Compound	Symmetry	System	observed	Functional	Remark	Result
Ta2Nb2Ru5Co	Cm	-	-	PET-OMat-S (machine-learned potential)	-	VRH shear modulus G 95.20 GPa; Hill Young's modulus E$_H$ 252.5 GPa; highest Γ-point phonon frequency of the simulation cell 240.5 1/cm; mixing enthalpy with respect to C2/m Nb$_4$Ru$_5$Co and C2/m Ta$_4$Ru$_5$Co 0.110 meV/atom; Poisson's ratio (Hill) 0.326; polycrystalline longitudinal sound velocity 5.531 km s⁻¹
Ba$_2$Pd$_4$AuSn$_3$	No. 115	-	-	OFR2	-	density of electronic states g(E) within roughly 0.4 eV on either side of the Fermi level 0.534 states/eV per atom
TaCr$_2$	No. 227	-	-	HSEsol	-	density of electronic states g(E) within roughly 0.4 eV on either side of the Fermi level 0.598 states/eV per atom
GaO	Immm	-	-	HSE06	-	calculated VBM–CBM gap 3.0 eV
ScAu$_2$Al	No. 225	-	band gap 0 eV (a metal, no gap)	vdW-DF-cx	-	calculated VBM–CBM gap 0.0 eV
VTiTaO$_6$	No. 102	-	-	LDA+U	-	maximum local spin moment 1.811 μB
CaAg$_6$Ga$_4$	No. 187	Ge$_\text{Ga}$ (9-fold site), substituted fraction x = 1/12	-	LDA	-	density of electronic states g(E) within roughly 0.4 eV on either side of the Fermi level 0.353 states/eV per atom
MgAg$_2$Ga$_5$	No. 55	V$_\text{Ag}$[0], 32 atoms/cell	-	PBEsol	-	mean outward NN displacement Δr around the defect -0.118 angstrom; largest atomic shift in the host crystal 0.902 angstrom
HfTiAsP	No. 186	Se$_\text{P}$, substituted fraction x = 1/8	-	PBEsol	-	density of electronic states g(E) within roughly 0.4 eV on either side of the Fermi level 0.335 states/eV per atom
B20 PtAl	-	-	-	r2SCAN	-	Poisson's ratio (Hill) 0.320; polycrystalline longitudinal sound velocity 4.980 km s⁻¹; polycrystalline shear wave velocity 2.561 km s⁻¹; elastic-constant Debye temperature T$_D$ 350.1 K
SrRhF6	R-3m	(11-20) surface, 10.8 Å film	-	CHGNet 0.3.0 (machine-learned potential)	-	γ$_{surf}$ 0.0 J m-2
Y$_7$Ni$_2$Te$_2$	No. 44	-	-	PET-OMat-S (machine-learned potential)	-	ΔH$_f$ -0.7 eV per atom
Ti$_2$Zn$_5$Sn	No. 55	Zr$_\text{Ti}$, substituted fraction x = 1/8	-	N12	doubtful: it includes the strain energy of another functional's geometry	ΔE$_{sub}$ -0.3 eV
AgZnGa	No. 156	Al$_\text{Ga}$, substituted fraction x = 1/9	-	TM	doubtful: it includes the strain energy of another functional's geometry	ΔE$_{sub}$ 0.0 eV
Sr2Mg2SiSn	P21/m	-	-	optB86b-vdW	doubtful: it includes the strain energy of another functional's geometry	ΔH$_f$ -0.5 eV per atom
In$_2$Ga$_2$P$_3$As	No. 6	-	-	HSE06	-	unit cell dimension a 7.029 angstrom; unit cell dimension b 4.050 angstrom; lattice constant c 13.48 angstrom